SrCd₂As₂ (strontium cadmium arsenide) (P3̄m1) by optB88-vdW (remark: doubtful: the differences between the cells may be largely numerical noise or rounding; without LO-TO splitting) -> top zone-centre optical mode 167 cm⁻¹
AgCNS (P6₃mc) by DFT (PBE) (remark: without LO-TO splitting) -> top zone-centre optical mode 2165 cm⁻¹; vs observed: AgCNS (C2/c): highest zone-centre phonon = 2150 cm⁻¹ (powder, Raman)
ZrSiC₂ (P6₃mc) by PET-OMat-S+D3(BJ) (machine-learned potential) (remark: without LO-TO splitting) -> top zone-centre optical mode 798 cm⁻¹
WO₃ (tungsten oxide) (Pm3̄m), +0.5% biaxial strain in the (001) plane by DFT (PBE) (remark: without LO-TO splitting) -> top zone-centre optical mode 567 cm⁻¹
intermetallic TiAl₂ (Cmmm), +2.4% uniaxial strain along [100], other dimensions held by PET-OMat-S (machine-learned potential) (remark: without LO-TO splitting) -> top zone-centre optical mode 336 cm⁻¹
Mg₆CuO₇ (magnesium copper oxide) (R3̄m) by MACE-MPA-0 (machine-learned potential) (remark: without LO-TO splitting) -> top zone-centre optical mode 639 cm⁻¹
NaH (Fm-3m) by PBE+D3(BJ) (remark: without LO-TO splitting) -> top zone-centre optical mode 564 cm⁻¹; vs observed: highest zone-centre phonon = 500.3 cm⁻¹ (powder, zone-centre TO phonon)
SnSi₃O₈ (C2) by SevenNet-0 (machine-learned potential) (remark: without LO-TO splitting) -> top zone-centre optical mode 1144 cm⁻¹
Pb₂GaNbO₆ (lead gallium niobium oxide) (P4/mmm) by DFT (PBEsol) (remark: without LO-TO splitting) -> top zone-centre optical mode 715 cm⁻¹
Ga₆SbBi₅ (Pmm2) by MACE-MPA-0 (machine-learned potential) (remark: without LO-TO splitting) -> top zone-centre optical mode 184 cm⁻¹
Li₂InScO₄ (lithium indium scandium oxide) (P3̄m1) by MACE-MPA-0 (machine-learned potential) (remark: without LO-TO splitting) -> top zone-centre optical mode 856 cm⁻¹
intermetallic Li₂Ca₄AgCd (R3̄m) by PET-MAD-S 1.6 (machine-learned potential) (remark: without LO-TO splitting) -> top zone-centre optical mode 273 cm⁻¹